{"formula": "Zr3NbTi4Si8", "sg": "Pmm2", "case": "+0.8% biaxial strain in the (001) plane", "xc": "PBE", "volume per atom [Å^3/atom]": 16.2}
{"formula": "Hf3SnO8", "sg": "C222", "xc": "r2SCAN", "volume per atom [Å^3/atom]": 13.8}
{"formula": "ScMnNi₄In₂", "sg": "R3̄m, No. 166", "case": "-1.5% (0001) biaxial strain", "xc": "MACE-MPA-0 (machine-learned potential)", "volume per atom [Å^3/atom]": 14.5}
{"formula": "Hf4Zr3C3N4", "sg": "I4mm", "xc": "PET-MAD-S 1.6 (machine-learned potential)", "volume per atom [Å^3/atom]": 12.2}
{"formula": "PbGe3", "sg": "P-4m2", "xc": "LAK", "volume per atom [Å^3/atom]": 29.2}
{"formula": "MoTe₂", "sg": "P2₁/m, No. 11", "case": "-2.4% (001) biaxial strain", "experiment": "unstrained MoTe2 (P63/mmc): volume = 24.96 Å³/atom (diffraction)", "xc": "LDA", "volume per atom [Å^3/atom]": 24.6}
{"formula": "CuO", "sg": "P4₂/mmc, No. 131", "case": "-0.8% (001) biaxial strain", "experiment": "unstrained CuO (C2/c): volume = 10.11 Å³/atom (diffraction)", "xc": "PET-MAD-S 1.6 (machine-learned potential)", "volume per atom [Å^3/atom]": 10.6}
{"formula": "PbTi₂SiO₈", "sg": "P3m1, No. 156", "case": "P = 1 GPa", "xc": "LDA", "volume per atom [Å^3/atom]": 23.1}
{"formula": "cubic ReO₃", "case": "under uniaxial strain of +1% in the [001] direction", "experiment": "unstrained ReO3 (Pm-3m): volume = 13.02 Å³/atom (diffraction)", "xc": "PBE", "volume per atom [Å^3/atom]": 13.7}
{"formula": "rhombohedral Bi₂Se₃", "case": "+3% (0001) biaxial strain", "experiment": "unstrained Bi2Se3 (R-3m): volume = 28.38 Å³/atom (diffraction)", "xc": "GFN1-xTB (tight binding)", "volume per atom [Å^3/atom]": 26.2}
{"formula": "Li₂FeP₂S₆", "sg": "P312, No. 149", "xc": "MACE-MPA-0 (machine-learned potential)", "volume per atom [Å^3/atom]": 19.1}
{"formula": "β-HgS", "sg": "F4̄3m, No. 216", "experiment": "volume = 25.05 Å³/atom (diffraction)", "xc": "AM05", "volume per atom [Å^3/atom]": 26.3}
{"formula": "SrTiO₃", "sg": "Imma, No. 74", "case": "-1.6% (001) biaxial strain", "experiment": "unstrained SrTiO3 (Pm-3m): volume = 11.85 Å³/atom (diffraction)", "xc": "MACE-MPA-0 (machine-learned potential)", "volume per atom [Å^3/atom]": 12.0}
{"formula": "InAlSb₂", "sg": "R3m, No. 160", "xc": "PBEsol", "volume per atom [Å^3/atom]": 31.9}
{"formula": "InSb", "sg": "P-6m2", "experiment": "InSb (F-43m): volume = 33.85 Å³/atom (diffraction)", "xc": "LAK", "volume per atom [Å^3/atom]": 29.3}
{"formula": "AuCu3Sn4", "sg": "P2/m", "case": "+1% biaxial strain in the (001) plane", "xc": "PBEsol", "volume per atom [Å^3/atom]": 19.5}
{"formula": "skippenite (Bi2Se2Te)", "sg": "R-3m", "case": "+0.8% uniaxial strain along [11-20]", "experiment": "unstrained Bi2Se2Te (R-3m): volume = 29.43 Å³/atom (diffraction)", "xc": "PET-MAD-S 1.6+D3(BJ) (machine-learned potential)", "volume per atom [Å^3/atom]": 30.8}
{"formula": "CuTaO₃", "sg": "R3̄c, No. 167", "xc": "PBEsol", "volume per atom [Å^3/atom]": 10.9}
{"formula": "2H-WSe₂", "case": "+0.75% (0001) biaxial strain", "experiment": "unstrained WSe2 (P63/mmc): volume = 20.15 Å³/atom (diffraction)", "xc": "rev-vdW-DF2", "volume per atom [Å^3/atom]": 20.8}
{"formula": "GeSi₂N₄", "sg": "Pm, No. 6", "case": "under uniaxial strain of -1% in the [001] direction", "xc": "SevenNet-0+D3(BJ) (machine-learned potential)", "volume per atom [Å^3/atom]": 11.0}
{"formula": "Sc₃YIn₂Ga₃N₉", "sg": "P31m, No. 157", "xc": "PBEsol", "volume per atom [Å^3/atom]": 11.2}
{"formula": "Hf₄CN₃", "sg": "C2/m, No. 12", "case": "initial space group C2/m, form 1", "xc": "PET-MAD-S 1.6 (machine-learned potential)", "volume per atom [Å^3/atom]": 11.9}
{"formula": "LaRu4P12", "sg": "Im-3", "case": "-1% uniaxial strain along [001]", "xc": "PBEsol", "volume per atom [Å^3/atom]": 15.2}
{"formula": "InAuAl₂P₄", "sg": "Pmm2, No. 25", "xc": "PBEsol", "volume per atom [Å^3/atom]": 21.6}
{"formula": "GeSi2O6", "sg": "C222", "case": "-1.6% uniaxial strain along [100]", "xc": "MACE-MPA-0 (machine-learned potential)", "volume per atom [Å^3/atom]": 14.8}
{"formula": "HfSiO₄", "sg": "Pmmm, No. 47", "case": "P = 5 GPa", "experiment": "HfSiO4 (I41/amd) at ambient pressure: volume = 10.73 Å³/atom (diffraction)", "xc": "r2SCAN", "volume per atom [Å^3/atom]": 10.1}
{"formula": "KLaO2", "sg": "R-3m", "experiment": "volume = 18.49 Å³/atom (diffraction)", "xc": "PBEsol", "volume per atom [Å^3/atom]": 18.2}
{"formula": "Bi₂GaTlO₆", "sg": "P6̄m2, No. 187", "xc": "PBEsol", "volume per atom [Å^3/atom]": 14.8}
{"formula": "SrSi₂", "sg": "P3̄m1, No. 164", "experiment": "SrSi2 (P4332): volume = 23.26 Å³/atom (diffraction)", "xc": "PBEsol", "volume per atom [Å^3/atom]": 22.9}
{"formula": "Cs₄P₃Br₃", "sg": "Cm, No. 8", "xc": "PBE", "volume per atom [Å^3/atom]": 53.0}
{"formula": "ZrTiSi₄", "sg": "Amm2, No. 38", "xc": "PET-MAD-S 1.6 (machine-learned potential)", "volume per atom [Å^3/atom]": 15.4}
{"formula": "HfSi₂O₆", "sg": "C222, No. 21", "case": "P = 3 GPa", "xc": "PBEsol", "volume per atom [Å^3/atom]": 16.5}